Simulation summary

Compound, Space group, System, lab value, Method, Remark, Result
orthorhombic Ir3 La4 Zn1, #25, "+4.5% uniaxial strain along [100], other dimensions held", -, PBEsol, -, density of states within about 0.2 eV of the Fermi energy 0.674 states/eV per atom; strain energy 15.65 meV atom⁻¹; longitudinal stress in uniaxial tension (+) or compression (−) 4.598 GPa
monoclinic Hf1 N6 Sc5, #12, -0.5% uniaxial strain along [100], -, r2SCAN, -, density of states within about 0.4 eV of the Fermi energy 0.122 states/eV per atom; strain energy 0.422 meV atom⁻¹; longitudinal stress in uniaxial tension (+) or compression (−) -2.114 GPa
monoclinic In4 N3 P1, #8, +2.4% biaxial strain in the (001) plane, -, PET-MAD-S 1.6 (machine-learned potential), -, V/N 18.2 Å³ per atom
tetragonal Al3 Au1 Cu2, #123, -, -, r²SCAN+SOC, -, density of states within about 0.2 eV of the Fermi energy 0.229 states/eV per atom
tetragonal Cu3 Fe1 Ta4, #123, -, -, LDA, -, density of states within about 0.2 eV of the Fermi energy 1.046 states/eV per atom
MgCdCu3Ga, P63mc, -, -, PET-OMAD-S (machine-learned potential), -, GH 49.87 GPa; Young's modulus (Voigt–Reuss–Hill average) 127.9 GPa; C11 166.3 GPa; C12 60.85 GPa; C13 60.83 GPa; C33 184.6 GPa
MgCdSe2, Amm2, "+1% biaxial strain in the (100) plane, other dimensions held", -, PET-OMat-S (machine-learned potential), -, strain energy 0.848 meV atom⁻¹; mean biaxial stress (tension positive) 0.440 GPa
In2GaAl5N8, Cm, -, -, evGW0@r²SCAN, -, computed Eg^dir 3.532 eV
monoclinic B1 C1 Ni2, #11, -, -, RPA@r²SCAN, -, ΔE relative to the Amm2 configuration 54.44 meV atom⁻¹
hexagonal Cr1 S1, #194, +2.4% biaxial strain in the (0001) plane, "unstrained Cr1 S1 (C2/c): ordered moment = 3.4 μB (for Cr, 77 K)", LDA, -, density of states within about 0.2 eV of the Fermi energy 1.080 states/eV per atom; Fermi velocity averaged over the Fermi surface 2.139 10⁵ m/s; maximum local spin moment 1.765 Bohr magnetons; magneto-crystalline anisotropy energy per atom (positive values indicate an easy axis) -0.014 meV atom⁻¹; magneto-crystalline anisotropy energy (MAE) per volume (positive values favour an easy axis) -0.177 MJ/m³; orbital moment of the most magnetic element -0.028 Bohr magnetons
rhombohedral ordered V₃Te₀.₅Se₀.₅, #148, -, -, PBEsol, -, density of states within about 0.4 eV of the Fermi energy 0.630 states/eV per atom
MgCd2Cl6, C2/m, on the lattice of MgZn2Cl6, -, HSE06, doubtful, hole effective mass mh* harmonically averaged over directions 2.164 m_0
tetragonal As3 Be4 Cs1, #123, -, -, r2SCAN, -, GH 36.91 GPa; Young's modulus (Voigt–Reuss–Hill average) 88.76 GPa; C11 135.8 GPa; C12 7.62 GPa; C13 22.41 GPa
KLaI4, P4/mmm, -, -, HSE06, doubtful: two programs disagree under PBEsol, computed Eg^dir 3.015 eV
orthorhombic Ca1 O4 Sc2, #62, +1.5% uniaxial strain along [010], unstrained Ca1 O4 Sc2 (Pnma): volume = 11.80 Å³/atom (diffraction), PET-OMAD-S (machine-learned potential), -, V/N 11.6 Å³ per atom
trigonal Hf2 S4 Se2 Ti1, #164, -, -, r²SCAN+D3(BJ), -, ρ_calc 5.760 g cm⁻³; mean nearest-neighbour (NN) spacing 2.539 Å; lattice parameter a 3.595 Å; lattice parameter c 17.80 Å; avg. NN distance at the Ti site (6 neighbors) 2.560 Å
AsOF, P21, -, -, HSE06+D3(BJ), -, computed Eg^dir 5.802 eV
ilmenite-type MgGeO3, R-3, +0.5% uniaxial strain along [0001], unstrained MgGeO3 (R-3): volume = 9.67 Å³/atom (diffraction), HSE06, -, V/N 9.7 Å³ per atom
tetragonal Co4 Hf5 Rh1, #123, -, -, r2SCAN, -, density of states within about 0.2 eV of the Fermi energy 0.981 states/eV per atom
BeCdSeTe, P-4m2, -, -, HLE17, -, computed energy gap 1.93 eV
orthorhombic ordered Hf₀.₅Ti₀.₅O₂, #65, on the lattice of HfGeO4, -, HSE06, -, computed Eg^dir 4.058 eV; GH 114.8 GPa; Young's modulus (Voigt–Reuss–Hill average) 304.1 GPa; Poisson's ratio (Voigt–Reuss–Hill average) 0.325; aggregate compressional wave velocity VP 7.730 km s⁻¹; polycrystalline shear wave velocity 3.936 km s⁻¹
LaCoGa5, P4/mmm, -, -, LAK, doubtful: it includes the strain energy of another functional's geometry, formation energy -0.33 eV/atom
tetragonal Li4 S4 Zr1, #121, -, -, PBE0-1/3, -, computed Eg^dir 5.622 eV; median ħω of optical transitions 8.568 eV
IrSnSe4, P2/m, -, -, rev-vdW-DF2, -, V/N 22.9 Å³ per atom